DFT results

A Zn dopant on a Li site (site 2 of 2) in defect antifluorite CoLi6O4 (1 in 24) was studied in Hartree-Fock, where its calculated widest band gap in the vicinity of the Fermi level equals 7.859 eV and its calculated HOMO-LUMO energy gap ΔEHL equals 7.859 eV.
A Cd dopant on a Si site (site 2 of 2) in O2Si (Ibam) (8.33% Cd) was studied in DFT (LDA), where its calculated widest band gap in the vicinity of the Fermi level equals 4.427 eV and its calculated HOMO-LUMO energy gap ΔEHL equals 0.028 eV. Experimentally, undoped O2Si (phase not stated) has a band gap of 9.0 eV (300 K).
Al2Ga2In3P7 (R3m) was studied in DFT-PBEsol, where its calculated widest band gap in the vicinity of the Fermi level equals 0.907 eV and its calculated HOMO-LUMO energy gap ΔEHL equals 0.907 eV.
A neutral Cs interstitial in double perovskite Cs2NaFeCl6 (Fm-3m) (30-atom cell) was studied in hybrid DFT (HSE06) (remark: doubtful: the run may have ended in a false, metastable or unconverged electronic or spin state), where its calculated widest band gap in the vicinity of the Fermi level equals 1.819 eV and its calculated HOMO-LUMO energy gap ΔEHL equals 0.000 eV. In experiments on undoped Cs2NaFeCl6 (Fm-3m), the band gap is 2.07 eV.
Within hybrid DFT (HSE06), a neutral Al-on-Y antisite in Al3N6Sc2Y (P-3m1) (48-atom cell) is found to have a calculated widest band gap in the vicinity of the Fermi level of 1.280 eV and a calculated HOMO-LUMO energy gap ΔEHL of 1.280 eV.
Within HSE12, a two-dimensional (2D) nanosheet of H2S2SeTh2 is found to have a calculated widest band gap in the vicinity of the Fermi level of 3.974 eV and a calculated HOMO-LUMO energy gap ΔEHL of 3.974 eV.
Within hybrid DFT (HSE06), a Cd dopant on a Hg site (site 2 of 2) in Hg2Se4TeZn3 (Cm) (1 in 6) is found to have a calculated widest band gap in the vicinity of the Fermi level of 0.806 eV and a calculated HOMO-LUMO energy gap ΔEHL of 0.806 eV.
Within DFT-PBEsol, a Nb dopant on a Ge site in rutile GeO2 (1 in 8) is found to have a calculated widest band gap in the vicinity of the Fermi level of 1.756 eV and a calculated HOMO-LUMO energy gap ΔEHL of 0.000 eV. Experimentally, undoped GeO2 (rutile, P42/mnm) has a band gap of 4.68 eV (10 K, optical absorption).
Within optB86b-vdW+U, hexagonal GeSb4Te7 (P-3m1) is found to have a calculated widest band gap in the vicinity of the Fermi level of 0.288 eV and a calculated HOMO-LUMO energy gap ΔEHL of 0.288 eV. In experiments on GeSb4Te7 (amorphous), the optical gap is 0.5 eV (film, optical transmission).
AlAsIn3P3 (R3m) was studied in hybrid DFT (HSE06), where its calculated widest band gap in the vicinity of the Fermi level equals 1.393 eV and its calculated HOMO-LUMO energy gap ΔEHL equals 1.393 eV.
Ag6GeO8S (I41/amd) was studied in r2SCAN0 (remark: doubtful), where its calculated widest band gap in the vicinity of the Fermi level equals 1.729 eV.
Within GW (G0W0 from r2SCAN), the neutral Se vacancy (site 4 of 6) in Ga2In2SSe3 (P1) (32-atom cell) is found to have a calculated widest band gap in the vicinity of the Fermi level of 1.249 eV and a calculated HOMO-LUMO energy gap ΔEHL of 1.249 eV.
Within r2SCAN0, a W dopant on a Hg site in cinnabar (HgS) (P3221) (1 in 12) (remark: doubtful) is found to have a calculated widest band gap in the vicinity of the Fermi level of 0.686 eV. As measured, undoped HgS (cinnabar (alpha), P3121) has a band gap of 2.1 eV (direct).
A W dopant on a Mo site in Cl2H2MoO3 (Pmn21) (1 in 4) was studied in TASK, where its calculated widest band gap in the vicinity of the Fermi level equals 2.773 eV and its calculated HOMO-LUMO energy gap ΔEHL equals 2.773 eV.
Within HSE12s, the neutral Si vacancy in a sheet of AsSSi (36-atom cell) is found to have a calculated widest band gap in the vicinity of the Fermi level of 1.311 eV and a calculated HOMO-LUMO energy gap ΔEHL of 0.804 eV.
A neutral Na vacancy in NaHgF3 (R3c) (40-atom cell) was studied in hybrid DFT (HSE06) (remark: doubtful: a missing or small moment may come from starting with too little spin, or none), where its calculated widest band gap in the vicinity of the Fermi level equals 3.069 eV.